Melting point: theory against experiment

YB4 (P4/mbm)
- calculated, PET-MAD, by thermodynamic integration, by a universal potential: 2741 K
- lab: 3073 K

alpha-Li2O
- calculated, DFT-r2SCAN: 1576 K
- lab: 1705 K (fluorite, approximate)
- lab: 1427 °C, or 1700 K (antifluorite)
- lab: 1711 K (handbook value)

rock-salt YSb
- calculated, DFT-PBEsol: 2201 K
- lab: 2310 °C, or 2583 K (cubic)
- lab: 2580 K (NaCl type)

CsCl-type CsI (Pm-3m)
- calculated, DFT-r2SCAN: 695.5 K
- lab: 621 °C, or 894 K (simple cubic)
- lab: 632 °C, or 905 K

stannite-type Cu2HgSnSe4
- calculated, DFT-PBEsol: 704.4 K
- lab: 708 °C, or 981 K (tetragonal, congruent)

beta-TiCu4
- calculated, PET-MAD corrected by r²SCAN, by thermodynamic integration: 1229 K
- calculated, PET-MAD, by thermodynamic integration, by a universal potential: 1231 K
- lab: 885 °C, or 1158 K (β, incongruent, peritectic)
- lab: 890 °C, or 1163 K (β, incongruent, peritectic)

fcc Rh
- calculated, DFT-r2SCAN: 1934 K
- calculated, DFT-PBEsol: 2211 K
- lab: 2239 K (fcc)

galena (PbS) (Fm-3m)
- calculated, DFT-r2SCAN: 1321 K
- calculated, DFT-PBEsol: 1321 K
- lab: 1117 °C, or 1390 K (galena)

Ag (Fm-3m)
- calculated, DFT-r2SCAN: 1000 K
- calculated, DFT-PBEsol: 1197 K
- lab: 960 °C, or 1233 K (99.9% Ag)
- lab: 961.78 °C, or 1234.9 K (fcc, ITS-90)
- lab: 1235 K (fcc)

diamond cubic Si
- calculated, DFT-r2SCAN: 1781 K
- lab: 1410 °C, or 1683 K (crystalline)
- lab: 1420 °C, or 1693 K (crystalline)

CuAl2-type Ta2Ni (I4/mcm)
- calculated, DFT-r2SCAN: 1862 K
- lab: 1788 °C, or 2061 K (incongruent)

rhombohedral perovskite LaAlO3
- calculated, PET-MAD, by thermodynamic integration, by a universal potential: 2059 K
- lab: 2180 °C, or 2453 K (rhombohedral perovskite)
- lab: 2100 °C, or 2373 K (single crystal)